DFT results

[DFT-PBEsol] Co2AuAgSn4 in C2/m: volume = 19 Å³ per atom
[PET-MAD-S 1.6 (machine-learned potential)] KAgSe in P4/nmm: volume = 26 Å³ per atom [measured: volume 25.84 Å³/atom (diffraction)]
[DFT-HSE06] ordered NaSe0.5S0.5 in P63mc: volume = 24 Å³ per atom
[DFT-r2SCAN] Zr6ZnSb2 in P-62m: volume = 22 Å³ per atom
[DFT-PBEsol] ordered SrTe0.1S0.1Se0.8 in Cmmm: volume = 30 Å³ per atom
[r2SCAN+D3(BJ)] As2OS2 in P1: volume = 21 Å³ per atom
[DFT-PBEsol] MoW2Pt12 in I4/m: volume = 15 Å³ per atom
[rVV10] Mo4ReS8Se2 in Cm: volume = 19 Å³ per atom
[DFT-PBEsol] Mn3SiGe in R-3m: volume = 13 Å³ per atom
[DFT-PBEsol] YRh2Zn4 in P42/mnm: volume = 16 Å³ per atom
[r2SCAN+rVV10] Co2CuSn4 in R-3m: volume = 18 Å³ per atom
[DFT-r2SCAN] Ba3La6CoCu2 in P-31m: volume = 39 Å³ per atom
[DFT-r2SCAN] Ti5WMn4 in P4/mmm: volume = 14 Å³ per atom
[PET-OMAD-S (machine-learned potential)] ZrIrGa2 in Cmcm: volume = 16 Å³ per atom
[vdW-DF2] ordered Ba1.5Sr1.5SnO in R-3m: volume = 32 Å³ per atom
[SevenNet-l3i5 (machine-learned potential)] CaSb2O4 in C2/m (remark: doubtful: it relaxed to a cell whose proportions differ from the given one's by over 8%): volume = 17 Å³ per atom
[SevenNet-0 (machine-learned potential)] Ca10N4Se3S in P1: volume = 22 Å³ per atom
[DFT-HSE06] Cs2RbCr3Se6 in Cm: volume = 26 Å³ per atom
[SevenNet-l3i5 (machine-learned potential)] TlMnCl3 in Pnma: volume = 26 Å³ per atom
[SevenNet-0 (machine-learned potential)] Nb2Ni in I4/mcm: volume = 16 Å³ per atom
[PET-OMat-S+D3(BJ) (machine-learned potential)] YBiV2O8 in I-4m2: volume = 14 Å³ per atom
[MACE-MPA-0 (machine-learned potential)] L12 Fe3Pt in Pm-3m: volume = 13 Å³ per atom [measured: volume 12.97 Å³/atom (diffraction)]
[DFT-HSE06] Zn2GeO4 in I-42d: volume = 12 Å³ per atom [measured: Zn2GeO4 (R-3): volume 13.41 Å³/atom (diffraction)]
[PET-OMAD-S (machine-learned potential)] LaRhPdP2 in P4/nmm: volume = 17 Å³ per atom
[MACE-MPA-0 (machine-learned potential)] CsRbK2PdPtTe4 in P1: volume = 36 Å³ per atom
[r2SCAN+D3(BJ)-ATM] ordered Zr0.75Ti0.25O2 in Cmmm: volume = 12 Å³ per atom
[PET-OMat-S (machine-learned potential)] YAl2 in I41/amd: volume = 20 Å³ per atom
[PET-OMAD-S (machine-learned potential)] AgSn4 in Ccce: volume = 25 Å³ per atom
[AM05] Ca6Zn5Sn in Immm: volume = 24 Å³ per atom
[SevenNet-0+D3(BJ) (machine-learned potential)] TeSe2 in R-3m (remark: doubtful: it relaxed to a cell whose proportions differ from the given one's by over 8%): volume = 26 Å³ per atom
[DFT-r2SCAN] CsLiCdTe2 in I-4m2: volume = 34 Å³ per atom
[DFT-PBEsol] ordered LiSrAs0.25P0.75 in Pm: volume = 21 Å³ per atom